Calculated properties

* Bi2O2Te (space group No. 139): DFT-LDA density of electronic states g(E) within roughly 0.2 eV on either side of the Fermi level 0.065 states/eV per atom
* Li4Co7O16 (space group P21): CAM-B3LYP largest on-site spin moment 2.994 μB
* VMo2SiN2 (space group No. 99): HSE06 hybrid DFT (remark: doubtful: it includes the strain energy of another functional's geometry) formation energy from the elements -0.20 eV atom⁻¹
* intermetallic Ta3Nb2Pt (space group No. 65): SevenNet-l3i5 (machine-learned potential) volume per atom 17.9 Å³/atom
* UCo2Ge2 (uranium cobalt germanide) (space group No. 139): SevenNet-l3i5 (machine-learned potential) frequency of the lowest Γ-point optical mode (negative values denote imaginary frequencies) 59.41 cm⁻¹
* CdZnHfSe4 (cadmium zinc hafnium selenide) (space group No. 82): PET-OMat-S (machine-learned potential) shear modulus (VRH average) 12.16 GPa, E_VRH 30.98 GPa, elastic stiffness c11 33.61 GPa, elastic stiffness c12 16.14 GPa, elastic stiffness c13 18.10 GPa, elastic stiffness c33 34.36 GPa
* ZnInSbSe (space group No. 160): SevenNet-l3i5 (machine-learned potential) (remark: without LO-TO splitting) top zone-centre optical mode 195 cm⁻¹
* Sr2Se3 (space group P-1): PET-OMAD-S (machine-learned potential) volume per atom 29.1 Å³/atom
* Lu3IrO6 (lutetium iridium oxide) (space group No. 148): r2SCAN meta-GGA volume per atom 13.3 Å³/atom
* intermetallic V2Cu (space group No. 164): PET-OMat-S (machine-learned potential) (remark: without LO-TO splitting) top zone-centre optical mode 259 cm⁻¹
* wurtzite InN (space group P63mc), +3% shear strain between [11-20] and [1-100]: GGA-PBEsol E(ε) − E(0) 2.310 meV atom⁻¹, shearing stress 1.604 GPa
* C3H2F6O4S2 (space group No. 4), under 4 GPa pressure: HSE06+D3 lattice constant a 4.767 Å, unit-cell parameter b 8.606 Å, lattice constant c 8.714 Å, calculated density 2.629 g/cc, mean distance to the closest neighbouring atom 1.313 Å, shortest S–neighbor distance in the first coordination shell 1.409 Å; vs measured: C3H2F6O4S2 (P21): a = 5.429, b = 9.24, c = 9.298 Å (294 K, X-ray diffraction, on the paper's own axes)
* CoPdNi2Si4 (cobalt palladium nickel silicide) (space group No. 6), +1.5% biaxial strain parallel to (001): rev-vdW-DF2 density of electronic states g(E) within roughly 0.2 eV on either side of the Fermi level 0.271 states/eV per atom
* Bi12HfO20 (bismuth hafnium oxide) (space group No. 197), +3.6% biaxial strain in (001), no Poisson relaxation: PET-OMAD-S (machine-learned potential) E(ε) − E(0) 16.67 meV atom⁻¹, mean in-plane normal stress in the tension-positive convention 4.178 GPa
* ScGaF6 (scandium gallium fluoride) (space group No. 148): GGA-PBEsol (remark: without LO-TO splitting) top zone-centre optical mode 646 cm⁻¹
* CuAg3V4O12 (copper silver vanadium oxide) (space group No. 71): mBEEF (remark: doubtful: the average over energy may be far from the value at the Fermi level itself, and can even change the other way) density of electronic states g(E) within roughly 0.4 eV on either side of the Fermi level 0.336 states/eV per atom